Simulation summary

AgTe2Se in I4/mmm
functional: SevenNet-0 (machine-learned potential)
heat of formation: -0.05 eV/atom

As2Ga3P(100) slab in Imm2, d_slab = 5.9 Å
functional: GGA-PBEsol
conduction band minimum below the vacuum level: 4.93 eV

AlCu2GaO4 in C2/m, (10-10) biaxial strain, ε_∥ = +2.4%
functional: HSE06+D3(BJ)-ATM
computed widest DOS gap near the Fermi level E_F: 2.601 eV
computed HOMO-LUMO gap: 2.601 eV
observed: unstrained CuAl0.5Ga0.5O2 (alloy, R-3m): band gap 2.84 eV (optical absorption)

AlB2N3 in Imm2, C substituting for N (4-fold site), 1 in 15
functional: PBE0@PBE
remark: doubtful
computed widest DOS gap near the Fermi level E_F: 2.514 eV

KP2 in Fd-3m
functional: GGA-PBE
remark: doubtful
average DOS within approximately ±0.4 eV of the Fermi level: 0.597 states/eV per atom

copper (Cu) in Fm-3m, (001) slab, d_slab = 7.1 Å
functional: GGA-PBEsol
average DOS within approximately ±0.2 eV of the Fermi level: 0.320 states/eV per atom

Sn3S5Se in Cm
functional: LDA
harmonic average of the effective mass of holes over crystal directions: 0.746 mₑ

TiSnSi8C10 in Pm
functional: MACE-MPA-0+D3(BJ) (machine-learned potential)
atomic volume: 11.1 A^3/atom

Cl2ILi3 in I4/mmm
functional: GGA-PBEsol
CBM effective mass: 0.43 mₑ

Bi2GeS2Te2 in R3m, two-dimensional structure, 2-layer
functional: GGA-PBE
remark: doubtful
conduction band minimum below the vacuum level: 5.21 eV

Al5GaN6, slab cut parallel to the (10-10) plane, ~9 Å thick ({11-20} of the parent hexagonal lattice)
functional: rSCAN
conduction band minimum below the vacuum level: 2.84 eV

Ga2InO6Sc in R3, Cd at the In position, 1 of 4 replaced
functional: PW91
net spin magnetisation per cell: 1 μB
maximum site-projected spin moment: 0.070 μB

N2SnSr(100) slab in P4/nmm, d_slab = 4.0 Å
functional: HSE03
VBM depth below vacuum: 3.91 eV

Ge3N8Si2Ti in Pm, S at the N position (site 2 of 8), 1 of 24 replaced
functional: HSE
computed widest DOS gap near the Fermi level E_F: 1.990 eV
computed HOMO-LUMO gap: 1.185 eV
net spin magnetisation per cell: 1 μB
maximum site-projected spin moment: 0.391 μB

CSi5 in P3m1
functional: GGA-PBE
unit-cell parameter a: 3.611 Å
lattice parameter c: 9.024 Å
density ρ: 2.484 g/cm^3
mean nearest-neighbor separation: 2.139 Å
average distance from C to its 4 nearest neighbors: 2.098 Å

cobalt distannide (CoSn2), slab cut parallel to the (101) plane, ca. 8 Å thick, outermost tin exchanged for bismuth
functional: GGA-PBE
average DOS within approximately ±0.2 eV of the Fermi level: 0.817 states/eV per atom

BiSbSeTe2 in P2/m, two-dimensional structure, 1-layer-thick film
functional: HSE03
VBM depth below vacuum: 5.40 eV

ordered In0.75Ga0.25S, two-dimensional structure
functional: GGA-PBE
remark: doubtful
conduction band minimum below the vacuum level: 4.27 eV

Hf2O8TiZr in Pmm2, N at the O position (site 6 of 8), x_N = 6.25%
functional: PBEsol+U
net spin magnetisation per cell: 1 μB
maximum site-projected spin moment: 0.778 μB

BaAlGe in P-6m2, Ga substituting for Al, under +2.25% of biaxial strain in the (0001) plane (on the ordered crystal's own axes), 1 in 8
functional: GGA-PBE
unit-cell parameter a: 4.482 Å
lattice parameter c: 5.100 Å
average bond length at the dopant site (3 nearest neighbors): 2.600 Å
change in cell volume per atom: -0.166 %

wurtzite boron phosphide(11-20) slab in P63mc, d_slab = 8.0 Å
functional: GGA-PBEsol
VBM depth below vacuum: 5.66 eV

ordered Ga0.5Al0.5N(11-20) slab in P3m1, d_slab = 7.9 Å
functional: LDA
VBM depth below vacuum: 5.92 eV

α-SnSe in Pnma, sheet, 3 layers
functional: HSE06@PBE
remark: doubtful: the step to a band edge, which was taken from another method's bands, may not hold here
computed E_g: 1.17 eV
observed: SnSe (alpha phase monolayer, staggered black-phosphorus type, Pnma): band gap 2.12 eV (monolayer, film, 4.2 K, scanning tunneling spectroscopy)

manganese bismuth (MnBi) in P63/mmc
functional: LDA
magnetization M: 1.61 μ_B/atom
observed: net moment 2.05 μB/atom (at 5 K, by magnetometry, on a single crystal)